| Crystal | Space group | System | Method | Result | lab value |
|---|---|---|---|---|---|
| ZnLiRbO2 | C2/m | - | HSE06 | a 10.87 angstrom; unit-cell parameter b 3.389 angstrom; cell length c 8.454 angstrom; ρ 4.569 g/cc; mean NN distance 2.150 angstrom; β angle of the conventional unit cell 117.7 deg | - |
| In2CuLiS4 | I-4 | Ni on the Cu site (Ni_Cu), site fraction 1/4 | r2SCAN | a 5.622 angstrom; cell length c 11.10 angstrom; mean dopant-site bond length (CN = 4) 2.285 angstrom; per-atom volume change ΔV/V0 0.033 % | - |
| PtCeSi | I41md | - | r2SCAN | a 4.122 angstrom; cell length c 14.65 angstrom; ρ 9.692 g/cc; mean NN distance 2.651 angstrom; shortest interatomic contact 2.403 angstrom | a = 4.202, c = 14.484 Å (LaPtSi type) |
| RbSb2Se4 | P-1 | S on the Se site (S_Se) (site 3 of 4), site fraction 1/24 | r2SCAN | a 6.752 angstrom; unit-cell parameter b 7.006 angstrom; cell length c 9.735 angstrom; mean dopant-site bond length (CN = 2) 2.507 angstrom; per-atom volume change ΔV/V0 -0.554 % | - |
| Ti2La3N6 | - | (101) slab, roughly 8 angstroms thick, using the ordered phase's crystallographic axes | PBEsol | a 3.924 angstrom; unit-cell parameter b 20.62 angstrom; mean NN distance 2.082 angstrom; z_max − z_min of the atomic positions 7.155 angstrom | - |
| Ta2Al2Mg4SeN7 | P1 | well-separated dopants | r2SCAN | a 8.071 angstrom; unit-cell parameter b 7.990 angstrom; cell length c 8.719 angstrom; closest separation of the Se atom pair 5.339 angstrom | - |
| HgKC2N2I | Cmcm | - | r2SCAN | a 4.445 angstrom; unit-cell parameter b 16.22 angstrom; cell length c 9.686 angstrom | - |
| AuLaOS | Cmme | Cl on the O site (Cl_O), site fraction 1/8 | r2SCAN | a 5.894 angstrom; unit-cell parameter b 5.953 angstrom; cell length c 9.105 angstrom; mean dopant-site bond length (CN = 4) 2.699 angstrom; per-atom volume change ΔV/V0 2.195 % | - |
| hexagonal-diamond Ge | - | substitutional Fe impurity (Fe_Ge), site fraction 1/48 | r2SCAN | a 3.983 angstrom; cell length c 6.586 angstrom; mean dopant-site bond length (CN = 4) 2.301 angstrom; per-atom volume change ΔV/V0 -0.722 % | - |
| V2CaO5 | P21/m | Bi on the Ca site (Bi_Ca), site fraction 1/4 | r2SCAN | a 4.924 angstrom; unit-cell parameter b 3.598 angstrom; cell length c 11.31 angstrom; mean dopant-site bond length (CN = 8) 2.479 angstrom; per-atom volume change ΔV/V0 0.647 % | - |
| Al5B2P2As5 | R3m | - | r2SCAN | a 3.799 angstrom; cell length c 65.88 angstrom | - |
| Ge2Sn2STe3 | P4mm | - | r2SCAN | a 4.287 angstrom; cell length c 12.31 angstrom; ρ 5.856 g/cc; mean NN distance 2.775 angstrom; mean nearest-neighbour (NN) distance of sulfur for a coordination number of 6 3.035 angstrom | - |
| Tl2GaHf | Fmmm | - | r2SCAN | a 5.892 angstrom; unit-cell parameter b 5.896 angstrom; cell length c 9.935 angstrom; ρ 12.64 g/cc; mean NN distance 2.946 angstrom; mean nearest-neighbour (NN) distance of thallium for a coordination number of 12 3.144 angstrom | - |
| Y2C | - | (10-11) film, about 9 Å thick | PBEsol | a 3.557 angstrom; unit-cell parameter b 12.32 angstrom; mean NN distance 2.371 angstrom; z_max − z_min of the atomic positions 7.487 angstrom | - |
| ZrScS | P4/nmm | Sb on the Sc site (Sb_Sc), site fraction 1/8 | r2SCAN | a 3.645 angstrom; cell length c 9.526 angstrom; mean dopant-site bond length (CN = 5) 2.836 angstrom; per-atom volume change ΔV/V0 4.231 % | - |
| GaSrF5 | C2/c | - | HSE06 | a 9.287 angstrom; unit-cell parameter b 6.695 angstrom; cell length c 7.831 angstrom; ρ 3.797 g/cc; mean NN distance 1.958 angstrom; β angle of the conventional unit cell 115.0 deg | - |
| T′-phase CuLa2O4 | - | Se on the Cu site (Se_Cu), site fraction 1/5 | r2SCAN | a 4.011 angstrom; cell length c 12.65 angstrom; mean dopant-site bond length (CN = 4) 2.109 angstrom; per-atom volume change ΔV/V0 1.194 % | - |
| Ag3AsS4 | Pmn21 | Re on the As site (Re_As), site fraction 1/4 | HSE06 | a 7.931 angstrom; unit-cell parameter b 6.984 angstrom; cell length c 6.677 angstrom; mean dopant-site bond length (CN = 4) 2.218 angstrom; per-atom volume change ΔV/V0 0.241 % | - |
| Ga3Cu2Zr2 | P21/m | - | r2SCAN | a 4.037 angstrom; unit-cell parameter b 6.497 angstrom; cell length c 8.939 angstrom | - |
| Hf2Mn3Ga | R-3m | - | PBEsol | a 4.853 angstrom; cell length c 12.40 angstrom | - |
| body-centered cubic Na | - | - | r2SCAN | a 4.225 angstrom | a = 4.225 Å (bcc, at low temperature) |
| SnIn13P8As4Sb2 | C2 | - | r2SCAN | a 6.090 angstrom; unit-cell parameter b 42.34 angstrom; cell length c 6.091 angstrom | - |
| V2BaO6 | C222 | - | PBEsol | a 8.423 angstrom; unit-cell parameter b 12.62 angstrom; cell length c 7.882 angstrom | a = 8.48, b = 12.61, c = 7.92 Å (synchrotron powder X-ray diffraction, on the paper's own axes) |
| NbOI3 | C2 | vanadium on the Nb site, site fraction 1/6 | r²SCAN+rVV10 | a 14.55 angstrom; unit-cell parameter b 3.918 angstrom; cell length c 12.55 angstrom; mean dopant-site bond length (CN = 2) 1.886 angstrom; per-atom volume change ΔV/V0 -1.239 % | - |